First-principles data

* orthorhombic RbTe (space group Pbam): r²SCAN+D3(BJ) volume 38.8 Å³ per atom
* orthorhombic BaO3 (space group Aea2): GGA-PBEsol volume 16.3 Å³ per atom
* CaZn7O8 (space group P3m1): vdW-DF2 volume 13.6 Å³ per atom
* Na2YSbTe4 (space group P2/m): r²SCAN volume 31.8 Å³ per atom
* alpha-SnWO4: r²SCAN volume 13.8 Å³ per atom [experimental value: volume 13.65 Å³/atom (diffraction)]
* Ba2SnPb3O6 (space group P1): MACE-MPA-0 (machine-learned potential) volume 22.9 Å³ per atom
* ZnTiTa (space group P4/nmm): GGA-PBEsol volume 16.1 Å³ per atom
* trigonal PbCs2F6 (space group P-3m1), under an applied pressure of 1.5 GPa: r²SCAN volume 18.9 Å³ per atom